Computed values

Sc2Zr3C4 in C2/m
functional: r2SCAN meta-GGA
elastic shear modulus: 119 GPa
Young's modulus: 285 GPa

spinel Co3O4
functional: r2SCAN meta-GGA
elastic shear modulus: 90 GPa
Young's modulus: 238 GPa
experimental value: shear modulus 83.7 GPa (polycrystal, 295 K, resonant ultrasound spectroscopy), Young's modulus 219 GPa (polycrystal, 295 K, resonant ultrasound spectroscopy)

SrCu4Si3 in P4/mmm
functional: r2SCAN meta-GGA
elastic shear modulus: 48 GPa
Young's modulus: 125 GPa

SO2 in Aea2
functional: r2SCAN+rVV10
elastic shear modulus: 6 GPa
Young's modulus: 16 GPa

Mg3Ag in P63/mmc
functional: r2SCAN meta-GGA
elastic shear modulus: 28 GPa
Young's modulus: 71 GPa

Ti2GaSb3 in P-4m2
functional: r2SCAN meta-GGA
elastic shear modulus: 73 GPa
Young's modulus: 175 GPa

SrAl2H2 in P-3m1
functional: r2SCAN meta-GGA
elastic shear modulus: 40 GPa
Young's modulus: 92 GPa

InGeS in R-3m
functional: r2SCAN+rVV10
elastic shear modulus: 23 GPa
Young's modulus: 57 GPa

In2SiTe in I-42d
functional: r2SCAN+rVV10
elastic shear modulus: 22 GPa
Young's modulus: 58 GPa

Sc3Ni4Ge2Si2 in Immm
functional: r2SCAN meta-GGA
elastic shear modulus: 88 GPa
Young's modulus: 220 GPa

CoGa2Al6 in P-1
functional: r2SCAN meta-GGA
elastic shear modulus: 25 GPa
Young's modulus: 69 GPa

YIrSi in Pnma
functional: r2SCAN meta-GGA
elastic shear modulus: 81 GPa
Young's modulus: 205 GPa